| Formula | Space group | System | Functional | Result | measured |
|---|---|---|---|---|---|
| Br2 S1 Sr2 | P-3m1 | - | r²SCAN+rVV10 | crystal density 3.77 g/cm^3; energy relative to competing phases 49 meV/atom; cohesive energy E_c 4.39 eV atom⁻¹ | - |
| (001) Cu3 I1 S1 surface | P21 | - | the study of adsorption in HSE06+D4 (starting from r²SCAN+rVV10's structures) | HSE06-D4 adsorption energy of CO -0.17 eV | - |
| (51-1) Au2 Pd8 Te1 surface | C2/m | - | r2SCAN | surface energy γ 1.20 J m-2 | - |
| (31-1) B2 Ni5 surface | C2/c | no spin | RPBE | vacuum work function 4.54 eV | - |
| (011) Ag1 P1 Te1 surface | Pnma | - | r2SCAN | surface energy γ 0.14 J m-2 | - |
| Pt1 Rh1 Sn2 Sr1 | P4/nmm | - | r2SCAN | shear modulus μ 36 GPa; elastic modulus (E) 98 GPa | - |
| CuB2O4 | I-42d | - | r2SCAN | bulk modulus 190 GPa | - |
| zinc-blende GaAs | F-43m | (110) surface | HSE06, as a correction to r²SCAN+rVV10 | HSE06 ionisation potential (IP) 5.31 eV; E_vac − E_C (HSE06) 4.13 eV | ionisation energy 5.47 eV ((110) face), electron affinity 4.07 eV (single crystal, (110) face, photoelectric threshold minus gap) |
| In2 Mn1 Te8 Zn4 | I-4m2 | - | r²SCAN+rVV10 | E_f -0.49 eV atom⁻¹ | - |
| Mn4N3 | I4/mmm | (100) surface | RPBE | E_ad of H using RPBE -0.02 eV | - |
| CuCd2GaTe4 | Pmn21 | - | r2SCAN | E_f -0.44 eV atom⁻¹ | - |
| (21-30) B1 Si3 Ti5 surface | P63/mcm | - | r2SCAN | vacuum work function 4.50 eV | - |